Computed values

* CaNi4Sb12 (Im-3, #204): PBE E_form -0.22 eV per atom
* Ag2CrO4 (Cmcm, #63): PBE calculated energy gap 0.95 eV [experiment: Ag2CrO4 (Pnma): band gap = 1.75 eV (powder)]
* SnGe5C2 (P3m1, #156): r²SCAN+rVV10 E_form 1.09 eV per atom
* Mg6P3As (R-3m, #166): PET-OMAD-S (machine-learned potential) mean atomic volume 21.8 Å³/atom
* TiS2, 2D form: PBEsol frequency of the lowest Γ-point optical mode (negative values denote imaginary frequencies) 153.6 cm-1
* scheelite-type NaO4I (I41/a, #88), biaxially strained by +3% in the (001) plane: PBE strain energy 2.932 meV per atom, mean biaxial stress (tension positive) 1.116 GPa
* Rb4PtPdF12 (R-3m, #166), under 6 GPa: PET-MAD-S 1.6+D3(BJ) (machine-learned potential) mean atomic volume 14.3 Å³/atom
* YAgOTe (P3m1, #156): MACE-MPA-0 (machine-learned potential) (remark: doubtful: it relaxed to a cell whose proportions differ from the given one's by over 8%; without LO-TO splitting) highest optical phonon frequency at Γ 311 cm-1
* rhombohedral AlF3, shear strain of +2.25% between the [1-100] and [11-20] directions: optB88-vdW strain energy 1.241 meV per atom, τ 1.648 GPa
* BaCuB2O5 (C2, #5), (001) plane strained biaxially by +4.5%, remaining dimensions unchanged: PBE (remark: doubtful) calculated energy gap 0.66 eV
* cubic perovskite BaTiO3, shear strain of +3.6% between the [001] and [110] directions: r2SCAN CBM effective mass 0.64 mₑ [experiment: unstrained BaTiO3 (P4mm): electron mass = 6.5 m_e]
* GaAl5N3As3 (P3m1, #156): LAK D(E) averaged from about 0.4 eV below to about 0.4 eV above EF 0.056 states/eV per atom
* α-CsPbI3 (Pm-3m): PBEsol hole effective mass mh* harmonically averaged over directions 0.130 mₑ
* HfTiSn3S5Se5 (P3m1, #156), biaxially strained by -2.25% in the (0001) plane: PBE0 calculated energy gap 1.07 eV
* IrCo3GeSi3 (R3, #146), under 7.5 GPa: PBEsol frequency of the lowest Γ-point optical mode (negative values denote imaginary frequencies) 151.2 cm-1
* GaSc2N3 (P3m1, #156): MACE-MPA-0 (machine-learned potential) E_form -1.30 eV per atom
* Ta3NbCo8 (R3m), spins alternating (11-20) planes: PBEsol mean atomic volume 12.2 Å³/atom
* SnSi2Ge3 (I-4m2, #119), biaxially strained by +3% in the (001) plane: LDA mean atomic volume 23.4 Å³/atom
* layered hexagonal AlN (P63/mmc, #194), biaxially strained by +0.75% in the (10-10) plane: r2SCAN mean atomic volume 9.8 Å³/atom [experiment: unstrained AlN (P63mc): volume = 10.43 Å³/atom (diffraction)]
* TiSiC2 (P63mc, #186): PBE calculated energy gap 1.02 eV
* Zr2GeSi3 (C2, #5): r2SCAN E_form -0.52 eV per atom
* Pd3P2S8 (P-3m1), -1.5% biaxial strain in the (0001) plane, other dimensions held: PBE+D3(BJ) εs 8.5
* WMoN2Br2 (P-6m2, #187), under 5 GPa: LDA D(E) averaged from about 0.2 eV below to about 0.2 eV above EF 0.638 states/eV per atom
* MnCo3PbGa3 (R3, #146): PBEsol max. atomic spin moment ms 3.013 μB
* Mg5ZnO6 (P4/mmm, #123): MACE-MPA-0 (machine-learned potential) elastic stiffness c44 123.0 GPa
* B2O3 (R-3c, #167): rev-vdW-DF2 (remark: without LO-TO splitting) highest optical phonon frequency at Γ 1261 cm-1
* Sb2RuFeO6 (C2/m), at 20 GPa: r2SCAN D(E) averaged from about 0.2 eV below to about 0.2 eV above EF 0.333 states/eV per atom, spin polarization near EF -51.64 %
* LiH2N (I-4): vdW-DF-C09 mean atomic volume 7.8 Å³/atom [experiment: volume = 8.13 Å³/atom (diffraction)]
* hcp Cu (P63/mmc, #194): rSCAN mean atomic volume 11.5 Å³/atom [experiment: Cu (Fm-3m): volume = 11.60 Å³/atom (diffraction)]
* Cr2O3 (R-3c), +1% biaxial strain in the (11-20) plane, other dimensions held: rigid-ion Morse (force field) strain energy 3.240 meV per atom, mean biaxial stress (tension positive) 5.157 GPa
* Ge7Sn3 (Imm2, #44): PBE (remark: doubtful) D(E) averaged from about 0.2 eV below to about 0.2 eV above EF 0.043 states/eV per atom
* MgZnSe2 (P3m1, #156), uniaxially strained by +2.25% along [0001]: GW (G₀W₀@PBE) calculated energy gap 2.80 eV